rigid-ion Morse (force field) predicts that tetragonal SrCaZrTiO6 (space group I-4) (under uniaxial strain of +1% in the [100] direction) has a cell volume per atom of 12.7 A^3/atom.
PBE0@PBE gives rhombohedral ordered Al1.5Ga0.5O3 (space group R3) a computed Eg^dir of 7.098 eV. As measured, Al1.5Ga0.5O3 (alloy, R-3c) has a band gap of 7.88 eV (film, XPS energy-loss onset).
PET-OMat-S (machine-learned potential) predicts that tetragonal LiAgSnSb2 (space group P-4m2) has a formation enthalpy of -0.15 eV/atom.
DFT (PBE) gives orthorhombic CoNiGe2 (space group Pmm2) (at the lattice parameters of CoNiSn2) a magnetic moment of 0.18 Bohr magnetons per atom.
SCAN predicts that tetragonal PbSiGe2 (space group P-4m2) (at the lattice parameters of SnSiGe2) (remark: doubtful) has a density of states within about 0.2 eV of the Fermi energy of 0.052 states/eV per atom.
rev-vdW-DF2 predicts that monoclinic Mg3GeO4 (space group Cm) ((010) biaxial strain, ε = -3%) has a cell parameter a of 4.155 Å, a lattice constant b of 4.290 Å, a unit cell dimension c of 9.504 Å, a crystal density of 4.187 g/cm^3, a mean nearest-neighbour distance of 1.995 Å and a shortest Ge–neighbor distance in the first coordination shell of 1.904 Å.
DFT (PBEsol) predicts that cubic Li2CdPb (space group Fm-3m) has a density of states within about 0.2 eV of the Fermi energy of 0.325 states/eV per atom, a Fermi-surface average of vF of 10.60 10⁵ m/s, a GH of 19.11 GPa, a modulus of elasticity (Hill average) of 48.99 GPa, an elastic tensor component C11 of 47.08 GPa and an elastic tensor component C12 of 32.63 GPa.
DFT (r2SCAN) predicts that rhombohedral Ti3V2N5 (space group R-3m) (remark: doubtful) has a density of states within about 0.2 eV of the Fermi energy of 0.491 states/eV per atom.